First-principles data

BaAg2Ga [R-3m], +1.5% biaxial strain in the (0001) plane | PET-MAD-S 1.6 (machine-learned potential) | average volume per atom: 27 Å^3/atom
zinc-blende ZnS | HSE06 | theoretical VBM–CBM gap: 3.4 eV [measured: band gap = 3.54 eV (zincblende, 300 K, direct)]
SrPd2Ge2 [I4/mmm], on the lattice of SrNi2Ge2 | optB88-vdW | theoretical VBM–CBM gap: 0.0 eV [measured: unstrained SrPd2Ge2 (I4/mmm): band gap = 0 eV (a metal, no gap)]
PdSe2 [Pa-3], started as Pbca | rVV10 | a: 6.336 Å | crystallographic density Dx: 6.904 g/cm³ | mean NN distance: 2.528 Å | minimum pair distance r_min around Pd sites: 2.655 Å [measured: PdSe2 (distorted pyrite-type orthorhombic, Pbca): density = 6.77 g/cm³]
lithium iron sulfide LiFeS2 [C2/m], -1.5% (001) biaxial strain | PBEsol | average volume per atom: 14 Å^3/atom
silver bismuth oxide AgBiO2 [P4mm] | PBE+D3(BJ) | crystallographic density Dx: 9.562 g/cm³ | mean NN distance: 2.290 Å | a: 4.073 Å | lattice parameter c: 3.652 Å | mean distance d_avg of the 4 nearest atoms from the Bi site: 2.271 Å
Co4GeSi3 [R3], at 4 gigapascals | LDA | a: 6.183 Å | lattice parameter c: 7.619 Å | crystallographic density Dx: 7.755 g/cm³ | mean NN distance: 2.290 Å | d_min(Co–first shell): 2.279 Å | longest center-to-vertex distance in the Co coordination polyhedron: 2.725 Å
magnesium thallium arsenide Mg10TlAs [Amm2] | SevenNet-l3i5 (machine-learned potential) (remark: doubtful: it relaxed to a cell whose proportions differ from the given one's by over 8%) | ΔHf: 0.0 eV per atom
tetragonal CsO2 [I4/mmm], at 1 GPa | PBE | average volume per atom: 23 Å^3/atom [measured: CsO2 (I4/mmm) at ambient pressure: volume = 24.55 Å³/atom (diffraction)]
hafnium tungsten oxide HfWO5 [Pmn21], uniaxially strained by -1.5% along [001], zero transverse strain | r2SCAN | mean NN distance: 1.882 Å | d_min(W–first shell): 1.761 Å | longest center-to-vertex distance in the W coordination polyhedron: 2.165 Å
gamma-indium(III) sulfide [P-3m1], +1% (0001) biaxial strain | PBE+D3(BJ) | lowest optical phonon frequency at Γ (imaginary shown as negative): -97.28 cm^-1
ZrSnSe4, sheet, +0.75% biaxial strain in its plane | HSE06 | theoretical VBM–CBM gap: 0.4 eV
TiSi (titanium monosilicide) [Cmmm], +1% (001) biaxial strain | SCAN | average volume per atom: 15 Å^3/atom
AgMo3 intermetallic [Pm-3m] | r2SCAN+rVV10 | average volume per atom: 16 Å^3/atom
TaTi3 [Fm-3m] | PBEsol | density of states within about 0.2 eV of the Fermi energy: 2.117 states/eV per atom | mean carrier speed at the Fermi energy: 2.638 10⁵ m/s | largest local spin magnetic moment μ_spin: 0.000 Bohr magnetons
MnS2 [Fd-3m], -0.75% uniaxial strain along [111] | MACE-MPA-0 (machine-learned potential) | average volume per atom: 19 Å^3/atom [measured: unstrained MnS2 (Pa-3): volume = 18.76 Å³/atom (diffraction)]